Calculated properties

Pb2ZrTiO6 (Amm2), (010) surface, 12.0 Å film
functional: LDA
conduction band minimum below the vacuum level: 3.53 eV

zincblende CdTe (F-43m), (110) surface, 11.7 Å film
functional: HSE06@PBE
conduction band minimum below the vacuum level: 3.83 eV
lab value: CdTe (zinc blende, F-43m): electron affinity 4.28 eV (300 K)

alpha-quartz GeO2 (P3121), (0001) surface, 5.6 Å film
functional: r2SCAN
conduction band minimum below the vacuum level: 5.78 eV

CaCd2C3N6 (C2/m), (010) surface, 10.7 Å film
functional: PBEsol
conduction band minimum below the vacuum level: 2.78 eV

Sc2O3 (R3m), (11-20) surface, 5.1 Å film
functional: PBEsol
conduction band minimum below the vacuum level: 2.18 eV

WS2 (P63/mmc), sheet, 1 layer
functional: rev-vdW-DF2
conduction band minimum below the vacuum level: 3.95 eV
lab value: WS2 (R3m): electron affinity 3.62 eV (film, 1 layer, inverse photoemission with UPS)

GaAlNP (P3m1), (11-20) surface, 6.9 Å film
functional: RPBE
conduction band minimum below the vacuum level: 3.54 eV

SiSn (P63/mmc), (0001) surface, 13.8 Å film, hydrogen-capped
functional: TPSS
conduction band minimum below the vacuum level: 4.07 eV